First-principles data

r2SCAN predicts that monoclinic Ag2InSb (#11) has an electronic DOS in a window of about ±0.2 eV centered on the Fermi energy of 0.334 states/eV per atom.
PBEsol predicts that NbFeBC (P4/nmm) (on the lattice of HfFeBC) has an electronic DOS in a window of about ±0.2 eV centered on the Fermi energy of 0.479 states/eV per atom, an electron spin polarization in an energy window around E_F of -0.65 %, a largest local magnetic moment (spin contribution) of 1.698 Bohr magnetons, an E_MCA (positive: easy axis, negative: easy plane) of 0.100 meV atom⁻¹, a magnetocrystalline anisotropy energy density (positive for an easy axis) of 1.552 MJ/m³ and an atomic orbital magnetic moment (most magnetic element) of 0.042 Bohr magnetons.
r2SCAN predicts that cubic KAsN2 (#227) (remark: doubtful) has a harmonic mean of the directional hole effective masses of 1.032 m_0.
v2-sregTM gives hexagonal EuCsTe2 (#194) (+2.4% [0001] uniaxial strain) an electronic DOS in a window of about ±0.2 eV centered on the Fermi energy of 1.133 states/eV per atom, an electron spin polarization in an energy window around E_F of 80.52 % and a largest local magnetic moment (spin contribution) of 6.284 Bohr magnetons.
MACE-MPA-0 (machine-learned potential) predicts that CrB-type GaLa has a formation energy of -0.61 eV atom⁻¹.
PBEsol predicts that CrWO4 (P-1) has an electronic DOS in a window of about ±0.4 eV centered on the Fermi energy of 0.219 states/eV per atom, an electron spin polarization in an energy window around E_F of 42.84 % and a largest local magnetic moment (spin contribution) of 2.669 Bohr magnetons.
r2SCAN predicts that WNi4 (I4/m) (+3% biaxial strain in the (110) plane) has an average volume per atom of 11.7 Å3/atom. When unstrained WNi4 (I4/m) is measured, the volume is 11.67 Å³/atom (diffraction).
HSE06 predicts that tetragonal NiRu2Mo (#123) has an average volume per atom of 13.0 Å3/atom.
BEEF-vdW predicts that orthorhombic CuRhLu2Ge4 (#38) has a calculated band gap E_g of 0.00 eV.
LDA gives trigonal Zn2Au2Pb3P4 (#164) (shear strain of +3.6% between the [11-20] and [0001] directions) a calculated band gap E_g of 0.00 eV.
PBEsol predicts that δ′-Ti2N (+1.2% [001] uniaxial strain) has an average volume per atom of 12.4 Å3/atom. When unstrained Ti2N (I41/amd) is measured, the volume is 12.58 Å³/atom (diffraction).
HSE06 gives LaNiO6Br (P312) (remark: not the ground state; doubtful: two programs disagree under PBEsol) a ν (Hill average) of 0.322, a speed of sound (longitudinal, polycrystalline) of 6.289 km/s, a transverse sound velocity v_t of the polycrystalline aggregate of 3.224 km/s and a Debye temperature from elastic constants of 462.4 K.
AM05 gives hexagonal MoMnP2 (#194) a calculated band gap E_g of 0.00 eV.
HSE06 predicts that monoclinic GaCdAgTe3 (#8) (ordered, space group Cm, 57% unlike pairs) has a ρ_calc of 5.746 g/cm³, a mean distance to the closest neighbouring atom of 2.679 Å, a lattice constant a of 7.859 Å, a lattice parameter b of 13.48 Å, a lattice parameter c of 7.860 Å and an angle between the a and c axes of the conventional cell of 110.9 degrees.
HSE06 predicts that rhombohedral Pb7S5Se2 (#166) (under 4 GPa pressure) has a calculated band gap E_g of 0.56 eV.
r2SCAN gives monoclinic TiCu2Sr2Se5 (#12) a formation energy of -1.35 eV atom⁻¹.
PBEsol gives tetragonal GaCd2CuS4 (#121) (-0.5% [001] uniaxial strain) an average volume per atom of 21.4 Å3/atom.
MACE-MPA-0 (machine-learned potential) predicts that hexagonal GaInTe3 (#194) has a formation energy of -0.14 eV atom⁻¹.
BEEF-vdW gives tetragonal Pt3V2 (#139) a formation energy of -0.51 eV atom⁻¹.
HSE06+D3 predicts that triclinic C18H12Br4 (#2) (+2.4% (001) biaxial strain, out-of-plane dimension fixed) has a calculated band gap E_g of 2.25 eV.
HSE06 predicts that orthorhombic SnHgLi2S2Te2 (#40) has a calculated band gap E_g of 0.21 eV.
HSE06 predicts that trigonal NiSn2F6 (#147) (collinear AFM, moments changing sign from one (0001) plane to the next) has a largest local magnetic moment (spin contribution) of 1.794 Bohr magnetons.
PBEsol gives LaPtGe (P63/mmc) a formation energy of -1.07 eV atom⁻¹.
r2SCAN predicts that cubic IrSi2 (#225) has a C44 of 38.00 GPa, a ν (Hill average) of 0.439, a speed of sound (longitudinal, polycrystalline) of 5.088 km/s, a transverse sound velocity v_t of the polycrystalline aggregate of 1.672 km/s and a Debye temperature from elastic constants of 228.4 K.